{"formula": "Ba2Zn3O5", "sg": "Immm, no. 71", "case": "at 4 GPa", "xc": "rigid-ion Morse (force field)", "volume [Å³ per atom]": 13.5}
{"formula": "YScInN3", "sg": "P-3m1, no. 164", "case": "biaxially strained by +1% in the (0001) plane", "xc": "PBE", "hole mass (harmonic mean over directions) [m_e]": 0.449, "energy relative to the unstrained cell [meV/atom]": 2.919, "mean in-plane stress, positive in tension [GPa]": 3.704}
{"formula": "W3MoO12", "sg": "Pmm2", "case": "-0.8% biaxial strain in the (001) plane", "xc": "HSE06@PBE", "calculated smallest direct gap [eV]": 1.984}
{"formula": "ordered AlSe0.5S0.5", "sg": "P-6m2, no. 187", "case": "biaxially strained by -2.4% in the (0001) plane", "xc": "PBE+D3(BJ)", "energy relative to the unstrained cell [meV/atom]": 10.91, "mean in-plane stress, positive in tension [GPa]": -3.274}
{"formula": "ScGeSbSe4", "sg": "Cmme, no. 67", "xc": "PET-OMat-S (machine-learned potential)", "formation energy [eV per atom]": -0.64}
{"formula": "MoReSe4", "sg": "P-6m2, no. 187", "xc": "r2SCAN+rVV10", "remark": "doubtful", "volume [Å³ per atom]": 20.8}
{"formula": "YPtSn", "sg": "F-43m, no. 216", "xc": "r2SCAN", "density [g/cm³]": 9.227, "mean distance to the nearest neighbour [Å]": 2.866, "lattice constant a [Å]": 6.618, "mean distance from the Y site to its 4 nearest neighbours [Å]": 2.866}
{"formula": "Ba3Mo2O7", "sg": "I4/mmm", "case": "on the lattice of Ba3Zr2O7", "xc": "PBEsol", "mean distance to the nearest neighbour [Å]": 2.244, "mean distance from the Mo site to its 6 nearest neighbours [Å]": 2.063}
{"formula": "CoAgAl", "sg": "P3m1", "case": "+1.6% biaxial strain in the (0001) plane", "xc": "EAM (force field)", "energy relative to the unstrained cell [meV/atom]": 5.306, "mean in-plane stress, positive in tension [GPa]": 3.449}
{"formula": "ordered Sn0.5Ge0.5O2", "sg": "Cmmm, no. 65", "case": "+1% biaxial strain parallel to (001), zero out-of-plane strain", "xc": "PET-MAD-S 1.6 (machine-learned potential)", "lowest optical phonon at the zone centre (negative if imaginary) [cm⁻¹]": 146.0}
{"formula": "TaO2Br", "sg": "P4/mmm", "xc": "PBE", "remark": "doubtful", "electron effective mass [electron masses]": 0.40}
{"formula": "cubic LaAlO3", "sg": "Pm-3m", "xc": "PBEsol", "remark": "doubtful", "hole mass (harmonic mean over directions) [m_e]": 0.882}
{"formula": "ordered Zr0.25Ti0.75Si", "sg": "Pm, no. 6", "case": "biaxially strained by -1% in the (001) plane", "xc": "r2SCAN", "volume [Å³ per atom]": 15.4}
{"formula": "S", "sg": "Pm-3m, no. 221", "xc": "r2SCAN+rVV10", "remark": "doubtful", "mean Fermi velocity [10⁵ m/s]": 15.60}
{"formula": "Y5Pd2Bi", "sg": "I4/mcm, no. 140", "xc": "PBE", "volume [Å³ per atom]": 26.5}
{"formula": "In2GaSb3", "sg": "P3m1, no. 156", "xc": "PBEsol", "volume [Å³ per atom]": 32.6}
{"formula": "InGaAlP3", "sg": "P3m1, no. 156", "xc": "GFN1-xTB (tight binding)", "bulk modulus [GPa]": 71}
{"formula": "L12 Fe3Pt", "sg": "Pm-3m, no. 221", "xc": "MEAM (force field)", "volume [Å³ per atom]": 12.6, "experiment": "volume 14.49 Å³/atom (diffraction)"}
{"formula": "TaWS4", "sg": "Cm, no. 8", "xc": "r2SCAN", "remark": "doubtful: the average over energy may be far from the value at the Fermi level itself, and can even change the other way", "density of states within about 0.4 eV of the Fermi level [states/eV per atom]": 0.284}
{"formula": "Ba2OI2", "sg": "Cmmm", "xc": "HSE06@PBE", "calculated band gap [eV]": 3.62}
{"formula": "CaNi2F8", "sg": "I422, no. 97", "xc": "r2SCAN", "magnetic moment [μB per atom]": 0.18}
{"formula": "Mg3Al2N4", "sg": "C2/c", "case": "+3% uniaxial strain along [001]", "xc": "PBE0", "calculated band gap [eV]": 4.46}
{"formula": "rock-salt RbI", "xc": "r2SCAN", "melting point [K]": 826.2, "experiment": "melting point 913 K (NaCl structure)"}
{"formula": "ordered Mg0.375Hg0.375Zn0.25Se", "sg": "Cmm2, no. 35", "xc": "PET-OMat-S (machine-learned potential)", "bulk modulus [GPa]": 46}
{"formula": "Nb2Cu", "sg": "P4/mmm, no. 123", "case": "with the lattice vectors of Ga2Cu", "xc": "PBEsol", "bulk modulus [GPa]": 223}
{"formula": "KGe3P3", "sg": "Pmc21", "case": "+2.4% biaxial strain in the (001) plane", "xc": "r2SCAN", "calculated band gap [eV]": 1.21}
{"formula": "B2 LaMg", "xc": "PBE", "lattice constant a [Å]": 3.965, "density [g/cm³]": 4.347, "mean distance to the nearest neighbour [Å]": 3.434, "shortest distance from Mg to its first shell of neighbours [Å]": 3.434, "longest distance from Mg to its first shell of neighbours [Å]": 3.434, "experiment": "a = 3.973 Å (CsCl type)"}
{"formula": "WSnO4", "sg": "P4/mmm, no. 123", "xc": "PBEsol", "remark": "doubtful: it includes the strain energy of another functional's geometry", "formation energy [eV per atom]": -1.61, "experiment": "WSnO4 (phase not stated): formation enthalpy -1163 kJ/mol (298 K)"}
{"formula": "BaPbSn2O6", "sg": "P4/mmm, no. 123", "case": "-3% [110] uniaxial strain", "xc": "PBE", "volume [Å³ per atom]": 14.2}
{"formula": "MnPd", "sg": "R-3m, no. 166", "xc": "RPBE", "remark": "not the ground state", "density of states at the Fermi level [states/eV per atom]": 0.768, "spin polarisation near the Fermi level [%]": -59.39, "largest spin moment on one atom [μB]": 3.853, "energy relative to the CsCl type structure [meV/atom]": 161.0, "experiment": "MnPd (P4/mmm): ordered moment 4.4 μB (for Mn, neutron diffraction)"}
{"formula": "ordered Mg0.5Cd0.25Zn0.25O", "sg": "P4/mmm, no. 123", "xc": "mBJ", "calculated band gap [eV]": 2.28}
{"formula": "Co6Ge4C", "sg": "P6_3/mmc, no. 194", "xc": "PBE", "formation energy [eV per atom]": -0.16}